α-CsCl in Pm-3m, #221
functional: r²SCAN
ε∞: 2.77
expt.: electronic permittivity 2.6 (table mostly at 300 K)

orthorhombic KGe7As8P3 in Pmc21, #26
functional: r²SCAN
ε∞: 7.83

KTlTe2 in P63/mmc
functional: r²SCAN
ε∞: 6.42

orthorhombic ZrPbS3 in Pnma, #62
functional: r²SCAN
ε∞: 8.44

orthorhombic OsRuGe3 in Pbcn, #60
functional: r²SCAN
ε∞: 21.60

orthorhombic ZrOF2·3H2O in Cmcm, #63
functional: r²SCAN
ε∞: 2.63

rhombohedral ZnCN2 in R3m, #160
functional: HSE06
ε∞: 3.30
lowest optical phonon frequency at Γ: 114 cm-1
maximum phonon frequency ω_max at Γ (with NAC): 2398 cm-1

tetragonal GeAs4S4 in I41/a, #88
functional: r²SCAN
ε∞: 7.70

tetragonal Bi2O2S in I4/mmm, #139
functional: r²SCAN
ε∞: 9.74

trigonal AcLaCs2O4 in P-3m1, #164
functional: HSE06
ε∞: 3.59
min. optical phonon freq.: 28 cm-1
frequency of the highest phonon mode: 443 cm-1

monoclinic Bi2LaS4Br in C2/m, #12
functional: r²SCAN
ε∞: 8.75

rhombohedral K2MgC2O6 in R-3m, #166
functional: HSE06
ε∞: 2.39
lowest optical phonon frequency at Γ: 71 cm-1
maximum phonon frequency ω_max at Γ (with NAC): 1609 cm-1

trigonal ScSr2AsO6 in P-3m1, #164
functional: r²SCAN
ε∞: 3.89
lowest optical phonon frequency at Γ: -101 cm-1
maximum phonon frequency ω_max at Γ (with NAC): 863 cm-1

tetragonal NbTiInO6 in P42nm, #102
functional: r²SCAN
ε∞: 5.79
lowest optical phonon frequency at Γ: -91 cm-1
maximum phonon frequency ω_max at Γ (with NAC): 820 cm-1

InHfF7 in Amm2
functional: r²SCAN
ε∞: 2.12
lowest optical phonon frequency at Γ: 27 cm-1
maximum phonon frequency ω_max at Γ (with NAC): 623 cm-1

orthorhombic AuCsS in Cmcm, #63
functional: r²SCAN
ε∞: 4.10
lowest optical phonon frequency at Γ: 27 cm-1
maximum phonon frequency ω_max at Γ (with NAC): 342 cm-1

tetragonal Al2BeTe4 in I-4, #82
functional: r²SCAN
ε∞: 7.22

monoclinic InTlSe2 in P2/m, #10
functional: r²SCAN
ε∞: 12.96

rhombohedral Nb3Rb4SbO12 in R-3m, #166
functional: r²SCAN
ε∞: 5.36
lowest optical phonon frequency at Γ: -182 cm-1
maximum phonon frequency ω_max at Γ (with NAC): 825 cm-1

monoclinic AuRbP in C2/m, #12
functional: r²SCAN
ε∞: 7.96

tetragonal VB2PO8 in P-4, #81
functional: r²SCAN
ε∞: 3.01
lowest optical phonon frequency at Γ: 61 cm-1
maximum phonon frequency ω_max at Γ (with NAC): 1211 cm-1

monoclinic BiB3O6 in P2/c, #13
functional: r²SCAN
ε∞: 3.39
lowest optical phonon frequency at Γ: 70 cm-1
maximum phonon frequency ω_max at Γ (with NAC): 1505 cm-1
expt.: BiB3O6 (monoclinic, C2): electronic permittivity 2.9 (single crystal, along b, 300 K, polarized IR reflectivity)

orthorhombic NbHfInN4 in Ima2, #46
functional: r²SCAN
ε∞: 8.53
lowest optical phonon frequency at Γ: 49 cm-1
maximum phonon frequency ω_max at Γ (with NAC): 791 cm-1
average polar-mode frequency ⟨ω⟩: 179 cm-1

trigonal LuBaLiF6 in P312, #149
functional: r²SCAN
ε∞: 2.11
lowest optical phonon frequency at Γ: 57 cm-1
maximum phonon frequency ω_max at Γ (with NAC): 504 cm-1